According to DD-PBE0, orthorhombic PbTi2SnO6 [Amm2] has a calculated E_g^dir of 2.577 eV.
Measurements on WSe2 (P63/mmc) find a smallest direct gap of 1.69 eV (as the energy of the A exciton, extrapolated to 0 K, by reflectance contrast spectroscopy, on a flake 20 nm thick). According to LDA, 3R-WSe2 [R3m] (+1% biaxial strain in the (0001) plane, other dimensions held) has a calculated E_g^dir of 1.601 eV.
At the HSE06+D3 level, triclinic PdS2Cl6 [P-1] (at 4 GPa) shows a calculated E_g^dir of 2.721 eV.
According to r2SCAN50, tetragonal BeSiSb2 [I-42d] has a calculated E_g^dir of 3.183 eV.